Task: estimate the GGA-PBEsol result for Mg₂GeO₂S₂ (Cm) ((001) biaxial strain, ε = +1.2%).
Answer: first-shell Mg bond distance (max.) 2.584 Å and strain along the (001) plane normal -0.422 %

Q: What does GGA-PBEsol give for RuCoNi2Si8 (R3m) (at 6 GPa)?
A: The a is 3.763 Å, the c is 37.73 Å, the density is 5.407 g/cm3, the average nearest-neighbor distance is 2.288 Å, the shortest Ru nearest-neighbour distance is 2.354 Å and the first-shell Ru bond distance (max.) is 2.480 Å.

Task: estimate the LAK result for ZrCo₆Ge₃Si₃ (P-6m2) (+1.6% [1-100] uniaxial strain, lateral dimensions fixed).
Answer: electronic density of states near the Fermi level (within about 0.4 eV) 0.508 states/eV per atom

Q: What does GGA-PBEsol give for alpha-quartz silicon(IV) oxide (P3₂21)?
A: The cell volume per atom is 13 Å³/atom.
Measurements on it find a volume of 12.54 Å³/atom (diffraction).

Task: estimate the GGA-PBEsol result for In₂Ga₂SiO₈ (C2/m).
Answer: hole effective mass m_h* harmonically averaged over directions 3.734 m0

Task: estimate the PET-MAD-S 1.6 (machine-learned potential) result for TiIrSi₂ (P2₁/m) ((001) biaxial strain, ε = +2%).
Answer: cell volume per atom 14 Å³/atom

Q: What does PET-MAD-S 1.6 (machine-learned potential) give for FeB-type HfSi (Pnma)?
A: The cell volume per atom is 17 Å³/atom.
As measured, it has a volume of 16.97 Å³/atom (diffraction).

Task: estimate the r²SCAN result for Ru₅Cu₂Al₇ (P4/mmm) ((001) biaxial strain, ε = +2.4%).
Answer: mean in-plane stress (negative in compression) 8.059 GPa

Task: estimate the GGA-PBE result for PbGe (P-3m1).
Answer: density 7.560 g/cm3, average nearest-neighbor distance 2.674 Å, a 3.892 Å, c 9.371 Å and average nearest-neighbor distance at the 4-coordinate Pb site 3.313 Å

Task: estimate the GGA-PBE result for cubic perovskite lead hafnium oxide.
Answer: cell volume per atom 14 Å³/atom
Experiment gives PbHfO3 (Pbam) a volume of 14.12 Å³/atom (diffraction).

Q: What does DFT-LDA give for GaBNAs (P3m1)?
A: The enthalpy of formation is -0.4 eV atom⁻¹.

Q: What does LAK give for WMoS3Se (R3m) (-1.5% biaxial strain in the (0001) plane)?
A: The calculated band gap is 1.1 eV.

Q: What does DFT-LDA give for SnGa2O4 (Ama2) (+2.25% shear strain between [001] and [100])?
A: The energy relative to the unstrained structure is 0.855 meV atom⁻¹ and the shear component of the stress tensor is 0.844 GPa.

Task: estimate the GGA-PBEsol result for yttrium indate (R32) (cell parameters taken from YScO₃).
Answer: frequency of the lowest Γ-point optical mode (negative values denote imaginary frequencies) 143.3 cm⁻¹, mean electronic dielectric constant ε_∞ 4.430, isotropically averaged refractive index n(λ → ∞) 2.105 and n_e − n_o -0.088

Task: estimate the rev-vdW-DF2 result for Sc2Ge2S5 (P-3m1).
Answer: electron effective mass m* 0.38 m0

Q: What does GGA-PBEsol give for Pt₂Pd₂GeSi (Pmmm)?
A: The cell volume per atom is 16 Å³/atom.